DFT results

formula; symmetry; system; method; remark; result; measured
Mo2WSe2Te4; P-6m2; neutral Mo_{W}, 36-atom host supercell; r2SCAN+rVV10; -; "calculated largest energy gap near the Fermi level 0.577 eV; calculated HOMO-LUMO gap 0.577 eV"; -
magnesium mercury selenide (Mg3HgSe4); Pmn21; Ag_{Hg}, substitution level 1/4; DD-RSH-CAM; -; "calculated largest energy gap near the Fermi level 2.087 eV; calculated HOMO-LUMO gap 0.879 eV; total magnetic moment per cell 1 μB; highest spin moment of any atom 0.219 μB"; -
barium titanium oxide (BaTiO3); C2221; Rb_{Ba} (site 2 of 2), substitution level 1/6; PBEsol; -; "calculated largest energy gap near the Fermi level 2.051 eV; calculated HOMO-LUMO gap 0.000 eV"; undoped BaTiO3 (P4mm): band gap = 3.2 eV
V2SiO5; I41/amd; Al_{Si}, substitution level 1/4; HSE06; -; "calculated largest energy gap near the Fermi level 1.345 eV; total magnetic moment per cell 15 μB; highest spin moment of any atom 1.628 μB"; -
indium aluminum phosphide (In3Al2P5); Cm; Sn_{Al} (site 1 of 2), substitution level 1/6; HSE06; doubtful: the k-mesh, or the interpolation on it, may be too coarse; "calculated largest energy gap near the Fermi level 0.869 eV; total magnetic moment per cell 1 μB; highest spin moment of any atom 0.160 μB"; In3Al2P5 (alloy, P63mc): band gap = 2.23 eV (nanostructure, 300 K, photoluminescence)
MgSiO3 post-perovskite; -; -; rMS-RPBEl; -; "calculated largest energy gap near the Fermi level 5.715 eV; calculated HOMO-LUMO gap 5.715 eV"; MgSiO3 (enstatite, Pbca): band gap = 8.8 eV (300 K, normal-incidence specular reflectance)
strontium molybdenum oxide (SrMoO4); P21/c; vanadium-on-Mo substitution, substitution level 1/4; MS-B86bl; -; "calculated largest energy gap near the Fermi level 3.400 eV; calculated HOMO-LUMO gap 0.980 eV"; -
Al6As5Sb; R3; neutral Sb_{As} (site 2 of 3), 48-atom host supercell; HSE12s; -; "calculated largest energy gap near the Fermi level 2.064 eV; calculated HOMO-LUMO gap 2.064 eV"; -